Computed values

tetragonal strontium ruthenium arsenide SrRuAs in P4/nmm / HSE06+D3(BJ) / theoretical energy band gap 0.00 eV
orthorhombic Mg-La-Co compound MgLa₂Co₂ in Cmmm / WC / electronic density of states near the Fermi level (within about 0.2 eV) 1.192 states/eV per atom / DOS spin polarization near EF -30.04 % / largest atomic spin magnetic moment 0.774 Bohr magnetons
orthorhombic SnZnSCl₂ in Cmcm, uniaxial strain ∥ [001]: +1.6%, transverse dimensions constant / HSE06 hybrid DFT / theoretical energy band gap 3.08 eV
orthorhombic ordered BeS₀.₂Te₀.₈ in Imm2 / DFT (PBEsol) / calculated density 4.793 g/cm³ / mean nearest-neighbour distance 2.298 Å / a 3.869 Å / cell parameter along the b axis 19.35 Å / cell parameter along the c axis 5.436 Å / average nearest-neighbor distance at the 4-coordinate Be site 2.369 Å
monoclinic Rh-Mn-Ag compound RhMn₃Ag₂ in Pm / GAM / magnetization M 0.66 Bohr magnetons per atom
triclinic C₁₄H₁₀N₄O₄ in P1̄, under 1 GPa / r²SCAN+D3(BJ) / atomic volume 9.5 Å³/atom [observed: C14H10N4O4 (P-1) at ambient pressure: volume = 10.53 Å³/atom (298 K, diffraction)]
triclinic C₁₂H₈N₂O₄ in P1̄ / r²SCAN+D3(BJ) / atomic volume 9.2 Å³/atom [observed: volume = 9.78 Å³/atom (298 K, diffraction)]
monoclinic niobium molybdenum platinum silicide NbMo₂Pt₂Si₆ in Cm / PET-OMat-S (machine-learned potential) / Voigt–Reuss–Hill shear modulus 74.49 GPa / Young's modulus (Voigt–Reuss–Hill average) 196.4 GPa / Voigt-Reuss-Hill Poisson ratio ν_VRH 0.318 / polycrystalline longitudinal sound velocity 5.667 km/s / polycrystalline shear wave velocity 2.926 km/s / Debye characteristic temperature from elastic data 398.7 K
W2IrRh3Al2 in Cmcm / HSE06 hybrid DFT / electronic density of states near the Fermi level (within about 0.4 eV) 0.223 states/eV per atom
cotunnite HfO2 in Pnma, -1.5% biaxial strain in the (001) plane / HSE06 hybrid DFT / theoretical energy band gap 4.89 eV [observed: HfO2 (phase not stated): band gap = 6.0 eV (gate dielectric)]
orthorhombic nickel silver copper germanide NiAgCu₁₂Ge₂ in Imm2 / r2SCAN meta-GGA / longest Cu bond length in the first coordination shell 2.673 Å
orthorhombic nickel monosilicide in Pmmm / r2SCAN meta-GGA / electronic density of states near the Fermi level (within about 0.4 eV) 0.359 states/eV per atom / total-energy difference E − E(ordered Pmmn) 160.8 meV per atom
monoclinic C₈H₄Cl₂N₂ in C2/c / r²SCAN+D3(BJ)-ATM / atomic volume 12.1 Å³/atom [observed: volume = 12.25 Å³/atom (120 K, diffraction)]
trigonal nickel ruthenium fluoride NiRuF₆ in P312, ε_[11̄00] = -1%, uniaxial / HSE06 hybrid DFT / largest atomic spin magnetic moment 1.803 Bohr magnetons
MnIr2Ge in Fm-3m / DFT-LDA (remark: doubtful: it includes the strain energy of another functional's geometry) / enthalpy of formation -0.03 eV/atom
C40 chromium disilicide, ε_[112̄0] = -2%, uniaxial / HSE06 hybrid DFT / theoretical lowest direct bandgap 1.680 eV / elastic strain energy 6.679 meV per atom / uniaxial stress (tension positive) -9.339 GPa [observed: unstrained CrSi2 (P6222): smallest direct gap = 0.67 eV (optical absorption)]
monoclinic ordered In₀.₃Ga₀.₁Al₀.₆As₀.₆Sb₀.₄ in C2 / DFT (PBEsol) / directionally averaged hole effective mass (harmonic mean) 0.123 m₀
NbRuCoGa in F-43m / HSE06 hybrid DFT / electronic density of states near the Fermi level (within about 0.2 eV) 0.243 states/eV per atom / DOS spin polarization near EF 99.91 % / largest atomic spin magnetic moment 1.550 Bohr magnetons
monoclinic cadmium mercury oxide Cd₅HgO₆ in C2/m, +1.6% equibiaxial strain in (001) / optB88-vdW / theoretical energy band gap 0.00 eV
orthorhombic cobalt iron bismuth oxide CoFeBi₂O₈ in Cmmm, under 3 GPa / DFT (PBEsol) / electronic density of states near the Fermi level (within about 0.4 eV) 0.570 states/eV per atom / DOS spin polarization near EF -20.88 % / largest atomic spin magnetic moment 1.699 Bohr magnetons
N in C2221, at 1 GPa / HSE06+D3 / cell parameter along the b axis 5.942 Å / calculated density 1.277 g/cm³ / mean nearest-neighbour distance 1.102 Å / shortest bond length from N to its first coordination sphere 1.102 Å / longest N bond length in the first coordination shell 1.102 Å / volume change -14.00 % [observed: N2 (solid) at ambient pressure: density = 1.026 g/cm³ (solid)]
MoPd4 in I4/m, +1% biaxial strain in the (001) plane / r2SCAN meta-GGA / electronic density of states near the Fermi level (within about 0.2 eV) 0.787 states/eV per atom / elastic strain energy 1.961 meV per atom / average in-plane normal stress (+ tensile, − compressive) 2.138 GPa
orthorhombic Fe-Co-Cu compound FeCo₄Cu₃ in Pmmm, +1% equibiaxial strain in (100) / r2SCAN meta-GGA / electronic density of states near the Fermi level (within about 0.2 eV) 0.514 states/eV per atom / DOS spin polarization near EF -58.12 % / largest atomic spin magnetic moment 3.105 Bohr magnetons
FeNbF6 in Fm-3m, at 1.5 GPa / DFT (PBEsol) / atomic volume 15.7 Å³/atom [observed: FeNbF6 (R-3) at ambient pressure: volume = 14.85 Å³/atom (diffraction)]